DFT results

## Ta5ZrC6 (No. 164), (0001)-plane biaxial strain: -3%, cell clamped out of plane
DFT-PBE results
electronic density of states near the Fermi level (within about 0.4 eV): 0.288 states/eV per atom
elastic strain energy: 50.73 meV per atom
average in-plane normal stress (+ tensile, − compressive): -25.10 GPa

## HfZnO3 (No. 161)
SCAN results
calculated Eg: 4.16 eV

## Ge3Si3N8 (C2), +4.5% shear strain between [010] and [001]
DFT-PBE results
remark: doubtful
direction-averaged hole mass mh (harmonic mean): 1.266 m_0

## rocksalt ScN (No. 225), under uniaxial strain of +1.2% in the [110] direction
PET-MAD-S 1.6 (machine-learned potential) results
average volume per atom: 11.3 Å3/atom
lab value: unstrained ScN (Fm-3m): volume = 10.94 Å³/atom (diffraction)